DFT results

Calculations on V5Ge3 (I4/mcm) with DFT-PBEsol yield a mean atomic volume of 13 Å³ per atom. As measured, V5Ge3 (P63/mcm) has a volume of 14.23 Å³/atom (diffraction).